{"compound": "CSi2 (100)", "space_group": "#44", "system": "9.7 Å thick film", "method": "DFT-PBE", "ionization potential [eV]": 5.36}
{"compound": "SnSi2Ge3 (11-20)", "space_group": "#156", "system": "hydrogen-terminated film, 6.1 Å thick", "method": "DFT-PBEsol", "ionization potential [eV]": 4.42}
{"compound": "cubic SrF2 (110)", "system": "10.2 Å thick film", "method": "WC", "ionization potential [eV]": 6.15, "lab value": "SrF2 (Fm-3m): ionisation energy = 10.96 eV (printed as work function, Fermi energy plus half the gap)"}
{"compound": "sphalerite-type CdTe (110)", "system": "11.7 Å thick film", "method": "RPBE+D3", "ionization potential [eV]": 5.19, "lab value": "ionisation energy = 5.78 eV ((110) face)"}
{"compound": "InAl2Sb3 (11-20)", "space_group": "#156", "system": "6.7 Å thick film", "method": "PBE0@PBE", "ionization potential [eV]": 5.48}
{"compound": "ZrO2", "system": "(100)-oriented slab, ~10 Å thick, outermost O replaced by S", "method": "TPSS", "ionization potential [eV]": 6.66}
{"compound": "CdZn2S3", "space_group": "I-4m2", "system": "(100) surface, 3.9 Å film", "method": "PBE+U", "ionization potential [eV]": 6.08}
{"compound": "ZB InP (110)", "system": "12.6 Å thick film", "method": "DFT-PBE", "ionization potential [eV]": 5.19, "lab value": "ionisation energy = 5.69 eV ((110) face, photothreshold)"}
{"compound": "2H-Ge (10-10)", "system": "hydrogen-terminated film, 10.4 Å thick", "method": "DFT-PBEsol", "ionization potential [eV]": 4.28}
{"compound": "PdF4 (110)", "space_group": "#109", "system": "9.3 Å thick film", "method": "DFT-r2SCAN", "ionization potential [eV]": 8.99}
{"compound": "GeSiO4 (100)", "space_group": "#113", "system": "6.5 Å thick film", "method": "HSE06@PBE", "ionization potential [eV]": 9.86}
{"compound": "CaMgO4 (001)", "space_group": "#14", "system": "7.8 Å thick film", "method": "DFT-PBE", "ionization potential [eV]": 4.43}
{"compound": "SnGe", "space_group": "F-43m", "system": "(110) surface, 4.4 Å film, hydrogen-capped", "method": "DFT-PBEsol", "ionization potential [eV]": 4.90}
{"compound": "α-quartz SiO2 (0001)", "space_group": "#154", "system": "9.1 Å thick film", "method": "DFT-r2SCAN", "ionization potential [eV]": 8.74, "lab value": "SiO2 (amorphous): ionisation energy = 9.4 eV"}
{"compound": "CdZnS2 (11-20)", "space_group": "#156", "system": "5.9 Å thick film", "method": "PBE+D4", "ionization potential [eV]": 6.12}
{"compound": "Cu3In2AlO6 (010)", "space_group": "#12", "system": "14.4 Å thick film", "method": "DFT-PBE", "ionization potential [eV]": 4.17}
{"compound": "AlGaAs2 (010)", "space_group": "#8", "system": "9.9 Å thick film", "method": "DFT (LDA)", "ionization potential [eV]": 5.48}
{"compound": "InGaSe2", "system": "Pb incorporated on the In sublattice (PbIn) in a sheet, 1/9 substitution", "method": "DFT-r2SCAN", "remark": "doubtful", "ionization potential [eV]": 4.93}
{"compound": "rock-salt ZnO (001)", "system": "6.4 Å thick film", "method": "DFT-PBEsol", "ionization potential [eV]": 5.14, "lab value": "ZnO (P63mc): ionisation energy = 7.82 eV (photoemission threshold)"}
{"compound": "CdCl2", "space_group": "R-3m", "system": "sheet, 5 layers", "method": "DFT (LDA)", "ionization potential [eV]": 8.09}
{"compound": "In3GaTe2Se2", "space_group": "#8", "system": "isolated sheet, 2L", "method": "PBE+D3(BJ)", "remark": "doubtful", "ionization potential [eV]": 5.29}
{"compound": "KO3Br (11-20)", "space_group": "#160", "system": "12.1 Å thick film", "method": "HSE06@PBE", "ionization potential [eV]": 7.58}
{"compound": "chalcopyrite AgGaS2 (110)", "system": "10.0 Å thick film", "method": "PBE+D3(BJ)", "ionization potential [eV]": 5.92}
{"compound": "Sb2STe2", "system": "isolated sheet", "method": "DFT-PBE", "remark": "doubtful", "ionization potential [eV]": 5.69}